DFT results

Within DFT (PBEsol), monoclinic Ta₂LuLaO₈ (C2, #5) (-2.4% (100) biaxial strain) is found to have a mean electron mass of 1.36 electron masses. orthorhombic NbCu₂KSe₄ (Ama2, #40) was studied in PW91 (remark: doubtful), where its mean electron mass equals 1.44 electron masses. Measurements on AuAl2 (Fm-3m) at ambient pressure find a volume of 18.00 Å³/atom (diffraction). Within DFT (PBEsol), purple plague (AuAl2) (Fm-3m) (at 4 GPa) is found to have a volume of 17.4 Å³ per atom. rhombohedral HgSnS₂ (R3m, #160) (constrained to the PbHgS₂ lattice) was studied in r2SCAN+rVV10, where its hole mass (harmonic mean over directions) equals 0.835 m_e. K2Sn2Se5 (C2/c) was studied in DFT (PBEsol), where its volume equals 29.8 Å³ per atom. Within DFT (PBE), rhombohedral GaInS₃ (R32, #155) (+1.6% (0001) biaxial strain) is found to have a mean electron mass of 0.07 electron masses. Within PBE0@PBE, a free-standing 2D crystal of AlCl₃ (strained +2% along both in-plane axes) is found to have an ionization potential of 9.41 eV. InP (+1% (001) biaxial strain) was studied in DFT-LDA, where its lowest optical phonon at the zone centre (negative if imaginary) equals 302.7 cm⁻¹. Within DFT (r2SCAN), orthorhombic Ti₂CaBaO₆ (Amm2, #38) is found to have a hole mass (harmonic mean over directions) of 1.309 m_e. monoclinic MgSbF₅ (P2₁/c, #14) was studied in DFT-LDA, where its calculated band gap equals 3.96 eV. Within DFT (r2SCAN), monoclinic ReWS₄ (Cm, #8) is found to have a density of states within about 0.2 eV of the Fermi level of 0.446 states/eV per atom. Within PET-OMat-S (machine-learned potential), hexagonal Al₃Zr₃C₅ (P6₃/mmc, #194) is found to have a volume of 12.3 Å³ per atom. A free-standing 2D crystal of Sn₃GeS₈ (ε_xx = +3%, other strain components zero, x ∥ shortest lattice vector) was studied in PET-OMat-S (machine-learned potential), where its energy relative to the unstrained cell equals 6.872 meV/atom and its uniaxial stress, positive in tension equals 1.844 N/m. In experiments on MnNiSb (F-43m), the volume is 17.35 Å³/atom (diffraction). Within AM05, C1b MnNiSb is found to have a volume of 16.4 Å³ per atom. Within DFT (PBEsol), trigonal Al₆Cu₂AgCo (P3m1, #156) (uniaxial strain ε = +1.6% along [0001]) is found to have a lattice constant a of 4.126 Å, a lattice constant c of 10.18 Å, a density of 5.043 g/cm³, a mean distance to the nearest neighbour of 2.442 Å, a shortest distance from Cu to its first shell of neighbours of 2.437 Å and a longest distance from Cu to its first shell of neighbours of 2.887 Å. A sheet of V2MoO8 (+1% uniaxial strain along a shortest lattice vector, other dimensions held) was studied in DFT (r2SCAN) (remark: doubtful), where its ionization potential equals 8.71 eV.